Substitutional Si on the Ge site in GeSbV6 (Pm-3, cubic) (substitution level 1/4) was studied in hybrid DFT (HSE06), where its electronic density of states near the Fermi level (within about 0.4 eV) equals 0.675 states/eV per atom.

Within hybrid DFT (HSE06), a (10-10)-oriented surface of HgS2Sn (P-3m1, trigonal) (t_film = 12.6 Å) is found to have an ionization energy of 5.50 eV.

Within r2SCAN+SOC, a substitutional Ge atom in fcc palladium (substitution level 1/27) is found to have an electronic density of states near the Fermi level (within about 0.4 eV) of 1.452 states/eV per atom.

Ge substituting for Sn (site 2 of 3) in La2Pt3AgSn4 (P-4m2) (1 in 16) was studied in DFT (PBEsol), where its ΔE_sub equals 0.01 eV.

Within hybrid DFT (HSE06), O substituting for N (site 5 of 7) in Hf3Zr3NbN7 (Cm) (1 in 21) is found to have an electronic density of states near the Fermi level (within about 0.4 eV) of 0.278 states/eV per atom.

A neutral Al antisite on the Zr site (site 2 of 2) in AlC2SbZr4 (P-6m2, hexagonal) (32-atom host supercell, chemical potentials taken from the elemental phases) was studied in BEEF-vdW (remark: doubtful: it includes the strain energy of another functional's geometry), where its E_f equals 2.29 eV.

Within r2SCAN+D3(BJ), a sheet of ordered Hf0.6Zr0.4S1.6Te0.4 (Cm, monoclinic) (2L) is found to have an ionization energy of 5.31 eV.

Within DFT-LDA, a neutral Te vacancy (next to 2 Cd and 2 Zn) in Cd3ZnSe2Te2 (Pmm2) (32-atom cell, from the pure elements) (remark: doubtful: it includes the strain energy of another functional's geometry) is found to have an E_f of 2.93 eV.

MgSSc3 (Pm-3m, cubic) was studied in hybrid DFT (HSE06), where its electronic density of states near the Fermi level (within about 0.4 eV) equals 0.550 states/eV per atom, its VRH shear modulus G equals 52.40 GPa, its polycrystalline Young's modulus (Hill) equals 127.1 GPa, its C11 equals 177.8 GPa, its C12 equals 21.52 GPa and its C44 equals 39.90 GPa.

Within DFT (r2SCAN), In2O6SnSr (R3, rhombohedral) is found to have a computed largest spacing between adjacent energy levels near the Fermi level of 2.060 eV and a computed highest occupied to lowest unoccupied eigenvalue gap of 2.060 eV.

A neutral vacant Al site (site 1 of 5) in Al9Mo2Ni (P1, triclinic) (36-atom host supercell, chemical potentials taken from the elemental phases) was studied in r2SCAN+rVV10 (remark: doubtful: it includes the strain energy of another functional's geometry), where its E_f equals 1.76 eV.

A (11-20)-oriented surface of ordered Cd0.5Zn0.5S0.75Te0.25 (R3m, rhombohedral) (t_film = 10.1 Å) was studied in GAM (remark: doubtful: it includes the strain energy of another functional's geometry), where its specific surface energy equals 0.07 J m⁻².

Within hybrid DFT (HSE06), substitutional Cu on the Au site in B2 cesium auride (substitution level 1/16) is found to have a computed largest spacing between adjacent energy levels near the Fermi level of 0.954 eV and a computed highest occupied to lowest unoccupied eigenvalue gap of 0.954 eV. In experiments on undoped CsAu (Pm-3m), the optical gap is 2.5 eV (strong excitonic absorption threshold, weaker absorption at lower energies, optical absorption).

Substitutional Rh on the Pt site in PtS4Ti (P-3m1, trigonal) (substitution level 1/6) was studied in rVV10, where its electronic density of states near the Fermi level (within about 0.4 eV) equals 0.333 states/eV per atom.

Within PET-OMat-S (machine-learned potential), AgAs2PdSr (P4/nmm, tetragonal) is found to have a C44 of 29.25 GPa, a Voigt-Reuss-Hill Poisson ratio ν_VRH of 0.343, a longitudinal acoustic velocity (polycrystalline average) of 3.918 km s⁻¹, a vt (polycrystal) of 1.914 km s⁻¹ and a θD from the mean sound velocity of 230.2 K.

A neutral Rh antisite on the Al site in AlCa2Rh3 (R-3m, rhombohedral) (24-atom host supercell, chemical potentials taken from the elemental phases) was studied in r2SCAN+SOC, where its E_f equals 1.41 eV.

Within DFT (r2SCAN), a (11-20)-oriented surface of Ag6Al (R-3, rhombohedral) (t_film = 7.6 Å) is found to have a specific surface energy of 1.09 J m⁻².

Within DFT (r2SCAN), a neutral vacant O site (next to 1 Ca and 1 Sn) in Ba3CaO9Sn2 (P-3m1, trigonal) (30-atom host supercell, chemical potentials taken from the elemental phases) is found to have an E_f of -0.37 eV.

A (100)-oriented surface of CuGa3Ir4 (I4/mmm, tetragonal) (t_film = 4.2 Å) was studied in hybrid DFT (HSE06) (remark: doubtful: it includes the strain energy of another functional's geometry), where its specific surface energy equals 2.12 J m⁻².

A (010)-oriented surface of Ga2SSeTe (Cm, monoclinic) (t_film = 9.7 Å) was studied in hybrid DFT (HSE06), where its E_vac − E_CBM equals 3.52 eV.

Within vdW-DF3-opt2, a (100)-oriented surface of CuGa4Rh3 (I4/mmm, tetragonal) (t_film = 10.1 Å) is found to have an electronic density of states near the Fermi level (within about 0.2 eV) of 0.498 states/eV per atom.

Within AM05, AsNbSe (Immm, orthorhombic) is found to have a computed VBM–CBM gap of 0.00 eV.

Within hybrid DFT (HSE06), Al13CoNb12 (Cm, monoclinic) (dopants on nearby sites) (remark: doubtful: it includes the strain energy of another functional's geometry) is found to have a defect–defect interaction energy (negative if attractive) of 1.277 eV.

Within hybrid DFT (HSE06), a (100)-oriented surface of ordered Mg0.2Cd0.8Se (I-4, tetragonal) (t_film = 9.6 Å) is found to have an E_vac − E_CBM of 4.44 eV.

Substitutional N on the C site in MAX-phase niobium gallium carbide (substitution level 1/8) was studied in DFT (r2SCAN), where its ΔE_sub equals -0.65 eV.

Substitutional Mn on the Al site (next to 6 Al and 8 Ru) in Al3Ru2 (I4/mmm, tetragonal) (substitution level 1/15) was studied in hybrid DFT (HSE06), where its electronic density of states near the Fermi level (within about 0.4 eV) equals 0.203 states/eV per atom, its spin polarisation near the Fermi level equals 0.20 %, its net spin magnetic moment per cell equals 3.366 Bohr magnetons and its maximum spin magnetic moment on a single atom equals 3.977 Bohr magnetons.

A neutral vacant As site (site 2 of 2) in As2HfMnO8 (I-4m2, tetragonal) (36-site supercell) was studied in DFT (r2SCAN) (remark: not the ground state; doubtful), where its net spin magnetic moment per cell equals 10 Bohr magnetons and its maximum spin magnetic moment on a single atom equals 4.139 Bohr magnetons.

Within r2SCAN+SOC, the (010) surface of Cd3ZnS3Te (Cm) (4.1 Å film) (remark: doubtful: it includes the strain energy of another functional's geometry) is found to have a specific surface energy of 0.26 J m⁻².

Within DFT (r2SCAN), As2GaK2Li (Cmce, orthorhombic) is found to have a lattice parameter a of 12.46 Å, a b-axis length of 15.31 Å and a cell parameter along the c axis of 6.230 Å. Experiment gives it a = 12.445, b = 15.243, c = 6.232 Å (diffraction, on the paper's own axes).

Within BEEF-vdW, a (0001)-oriented surface of CoFe6 (R-3m, rhombohedral) (t_film = 17.0 Å) is found to have a net magnetic moment μ of 2.37 μB/atom.

Within DFT (PBEsol), a (100)-oriented surface of CGe11 (C2, monoclinic) (t_film = 8.1 Å) is found to have a specific surface energy of 0.69 J m⁻².

Substitutional Cl on the Se site (next to 1 Cd, 2 Hg and 1 Zn) in Cd2HgSe6Zn3 (Cm, monoclinic) (substitution level 1/18) was studied in PET-OMat-S (machine-learned potential), where its ΔE_sub equals -0.42 eV.